Simulation summary

- cubic Laves phase HfMo2: vdW-DF2 cell parameter a 7.710 angstrom [measured: a = 7.55 Å (diffraction)]
- L21 AlMn2V: hybrid DFT (HSE06) cell parameter a 6.236 angstrom [measured: a = 5.897 Å]
- NaO6Si2V pyroxene: r2SCAN0 cell parameter a 9.596 angstrom, lattice parameter b 8.675 angstrom, lattice constant c 5.281 angstrom, unit cell parameter beta 106.86 deg [measured: a = 9.634, b = 8.741, c = 5.296 Å (on the paper's own axes)]
- cadmoindite (cadmium indium sulfide): SCAN cell parameter a 10.890 angstrom [measured: a = 10.797 Å]
- C15 ZrFe2 in Fd-3m: PBE+D3 cell parameter a 6.955 angstrom [measured: a = 7.075 Å (polycrystal, powder XRD)]
- Li2In2SiS6 in Cc: DFT (r2SCAN) cell parameter a 12.182 angstrom, lattice parameter b 7.074 angstrom, lattice constant c 12.157 angstrom [measured: a = 12.074, b = 7.022, c = 12.08 Å (single crystal, 296 K, single-crystal diffraction, on the paper's own axes)]
- cubic perovskite cesium tin trichloride: r2SCANh cell parameter a 5.565 angstrom [measured: a = 5.589 Å (powder XRD)]
- B2 rhodium aluminide: optB88-vdW cell parameter a 2.999 angstrom [measured: a = 2.98 Å (CsCl type)]
- strontium gallate (SrGa2O4) in P21/c: DFT-LDA cell parameter a 8.232 angstrom, lattice parameter b 8.852 angstrom, lattice constant c 10.554 angstrom, unit cell parameter beta 93.98 deg
- alpha-arsenic tritelluride: PBE+D3 cell parameter a 14.075 angstrom, lattice parameter b 4.033 angstrom, lattice constant c 9.746 angstrom, unit cell parameter beta 96.25 deg [measured: a = 14.342, b = 4.016, c = 9.89 Å (300 K, powder X-ray diffraction, on the paper's own axes)]
- Au2Sc in I4/mmm: PBE+D3 cell parameter a 3.512 angstrom, lattice constant c 8.728 angstrom [measured: a = 3.508, c = 8.725 Å (MoSi2 type)]
- CoP2 in P21/c: vdW-DF-cx cell parameter a 5.504 angstrom, lattice parameter b 5.509 angstrom, lattice constant c 5.579 angstrom, unit cell parameter beta 114.62 deg [measured: a = 5.55, b = 5.54, c = 5.61 Å (powder, on the paper's own axes)]
- Bi12GeO20 in I23: AM05 cell parameter a 10.181 angstrom [measured: a = 10.145 Å]
- LBO (lithium triborate): hybrid DFT (HSE06) cell parameter a 8.413 angstrom, lattice parameter b 7.338 angstrom, lattice constant c 5.207 angstrom [measured: a = 8.511, b = 7.411, c = 5.173 Å (298 K, diffraction, on the paper's own axes)]
- HoRh in Pm-3m: RPBE cell parameter a 3.441 angstrom [measured: a = 3.387 Å (CsCl type)]
- tolbachite (copper(II) chloride) in C2/m: optB86b-vdW cell parameter a 6.883 angstrom, lattice parameter b 3.296 angstrom, lattice constant c 6.638 angstrom, unit cell parameter beta 120.87 deg [measured: a = 6.799, b = 3.294, c = 6.772 Å (monoclinic layered, 2.55 K, neutron powder diffraction, on the paper's own axes)]